Calculated properties

## Ag2CO3 in C2/m
PBE results
volume: 14.0 Å³/atom
measured: Ag2CO3 (P21/m): volume 12.57 Å³/atom (diffraction)

## LaPb2TaO6 in Pmm2
SevenNet-l3i5 (machine-learned potential) results
volume: 18.1 Å³/atom

## LiCoPO4 in Pnma
rev-vdW-DF2 results
volume: 9.8 Å³/atom
measured: volume 10.17 Å³/atom (298 K, diffraction)

## InPO4 in Pnma
PET-OMat-S (machine-learned potential) results
volume: 12.9 Å³/atom
measured: InPO4 (Cmcm): volume 11.75 Å³/atom (diffraction)